Simulation summary

Crystal & Symmetry & Case & measured & Theory & Result \\
\hline
Co2B & I4/mcm & (332) surface & - & r2SCAN & E_vac − E_F 4.90 eV \\
AgCdAlTe3 & Cc, #9 & - & - & r2SCAN+rVV10 & magnetic moment per atom 0.00 μB per atom \\
Pd4InSi & Pmc21, #26 & - & - & r2SCAN & incompressibility 134 GPa \\
CoIn2O4 & Fd-3m & - & - & r2SCAN+U & magnetic moment per atom 0.00 μB per atom \\
(0 1 0)-oriented CoAlSi surface & Pnma, #62 & spin polarisation off & - & r2SCAN & E_vac − E_F 4.88 eV \\
BiSc(BO3)2 & R-3, #148 & - & - & r2SCAN & enthalpy of formation -2.63 eV/atom \\
SrPbTi2O6 & Amm2 & - & - & r2SCAN & magnetic moment per atom 0.00 μB per atom \\
Cd2ZnTe3 & Cc, #9 & - & - & r2SCAN+rVV10 & average volume per atom 32.3 Å^3/atom \\
cadmium pyroantimonate (Cd2Sb2O7) & C2/m, #12 & - & - & HSE06 & theoretical E_g^dir 3.35 eV; calculated density 5.57 g/cc; energy above the convex hull of competing phases 140 meV per atom \\
(3 1 1)-oriented AuBe5-type HfNi5 surface & - & - & - & r2SCAN & surface energy γ 2.45 J/m^2 \\
(10-14)-oriented Ge3Te4 surface & R-3m, #166 & - & - & r2SCAN+rVV10 & surface energy γ 0.38 J/m^2 \\
Lu2BeSi & P21/m & - & - & r2SCAN & average volume per atom 19.6 Å^3/atom \\
TiMoN2 & P4/mmm, #123 & - & - & r2SCAN & enthalpy of formation -1.05 eV/atom \\
Magnéli phase V5O9 & P-1 & - & - & r2SCAN+U+rVV10 & incompressibility 200 GPa \\
triclinic Mn4Al11 & - & - & - & r2SCAN, under hydrostatic pressure & bulk modulus from hydrostatic compression 92.4 GPa \\
zinc-blende aluminum arsenide & - & - & volume 22.67 Å³/atom (diffraction) & r2SCAN+rVV10 & average volume per atom 22.7 Å^3/atom \\
Ga2BiSb & I-42d & (101) surface & - & r2SCAN+rVV10 & surface energy γ 0.70 J/m^2 \\
RuSe2 & Pa-3 & - & band gap 0.9 eV & r2SCAN & theoretical electronic band gap 0.50 eV \\
Nb3Ni3C & Fd-3m & - & - & r2SCAN & average volume per atom 12.9 Å^3/atom \\
D024 ZrPd3 & - & - & formation enthalpy -338 kJ/mol & r2SCAN & enthalpy of formation -0.85 eV/atom \\
ZrTi2Ni9 & R-3m, #166 & - & - & PBEsol+DMFT at 600 K with a fixed double counting, paramagnetic & paramagnetic DMFT band gap 0.0 eV; m*/m_band (DMFT) 1.29; Sommerfeld coefficient γ per formula unit from DMFT 11.4 mJ/(mol K²); largest single-axis instantaneous local moment from dynamical mean-field theory 1.61 μB; maximum persistent local moment μ_loc (one Cartesian component, paramagnetic DMFT) 0.00 μB \\
CaAu & Cmcm, #63 & - & - & r2SCAN & theoretical electronic band gap 0.00 eV \\
Li2BaGa2Ge2 & R-3m & - & - & r2SCAN & calculated density 5.04 g/cc; energy above the convex hull of competing phases -18 meV per atom; cohesive energy per atom 3.18 eV/atom; DOS(E_F) 0.10 per eV per atom \\
(10-14)-oriented YHfN2 surface & R-3m, #166 & - & - & r2SCAN & E_vac − E_F 1.61 eV \\